Simulation summary

LiMnSnO4 in Imma by r2SCAN+U => net spin moment 0.0 Bohr magnetons per atom
Mn3Co4Al in Im-3m by r2SCAN => crystal density 7.79 g/cm³, cohesive energy of the solid 4.26 eV/atom, DOS at the Fermi level 0.51 per eV per atom
LuAlSi in Cmcm, orthorhombic by PBE => net spin moment 0.0 Bohr magnetons per atom
HfTiF6 in Fm-3m, cubic by r2SCAN => average volume per atom 17 Å³/atom
Cs3TaS4 in I-43m, cubic by r2SCAN+rVV10 => average volume per atom 36 Å³/atom [experiment: Cs3TaS4 (Pnma): volume = 35.46 Å³/atom (153 K, diffraction)]
Fe3Co4Ga in Im-3m by r2SCAN => average volume per atom 11 Å³/atom
ThPdSn in F-43m, cubic by HSE06 => calculated electronic band gap 0.5 eV
Th(SeO3)F2 in P-1, triclinic by HSE06 => calculated minimum vertical gap between the valence and conduction bands 5.98 eV
AgS2 in Pnnm, orthorhombic by PBE => crystal density 4.61 g/cm³, decomposition energy ΔEd (compound minus competing phases) 21 meV per atom, cohesive energy of the solid 2.89 eV/atom, DOS at the Fermi level 0.44 per eV per atom
Li2HoSi2 in I4/mmm, tetragonal by r2SCAN => ΔEf -0.5 eV/atom
LiAu2F6 in C2/c, monoclinic by r2SCAN => calculated electronic band gap 1.0 eV
NiFe2TiO6 in R3, rhombohedral by PBE => ΔEf -1.6 eV/atom
TlPbCl3 in Cmcm by HSE06 => calculated minimum vertical gap between the valence and conduction bands 3.81 eV
Mg(SO3F)2·4H2O in C2/m, monoclinic by r2SCAN+rVV10 => crystal density 2.21 g/cm³, decomposition energy ΔEd (compound minus competing phases) 54 meV per atom, cohesive energy of the solid 3.98 eV/atom
Au4I3Cl in Cmm2, orthorhombic by rev-vdW-DF2 => crystal density 8.21 g/cm³, decomposition energy ΔEd (compound minus competing phases) 18 meV per atom
CaFe2Se4 in C2/c, monoclinic by r2SCAN => net spin moment 0.0 Bohr magnetons per atom
Na2LiAlF6 in R-3, rhombohedral by r2SCAN => net spin moment 0.0 Bohr magnetons per atom
Ir3Ge7 in Im-3m, cubic by r2SCAN => ΔEf -0.2 eV/atom
SrMgVN3 in P2_1/c, monoclinic by r2SCAN => ΔEf -1.2 eV/atom
K2NiAs2 in Cmcm, orthorhombic by PBE => crystal density 3.36 g/cm³, decomposition energy ΔEd (compound minus competing phases) 125 meV per atom, cohesive energy of the solid 2.79 eV/atom, DOS at the Fermi level 0.66 per eV per atom
NiMnTcO4 in Imma, orthorhombic by r2SCAN+U => ΔEf -1.7 eV/atom
TlAlSBr2 in P2_12_12_1, orthorhombic by HSE06 => calculated electronic band gap 4.1 eV
beta-Sn-type InSb by r2SCAN => average volume per atom 28 Å³/atom [experiment: InSb (F-43m): volume = 33.85 Å³/atom (diffraction)]
Sr5PdCd2 in Fmmm, orthorhombic by r2SCAN => average volume per atom 37 Å³/atom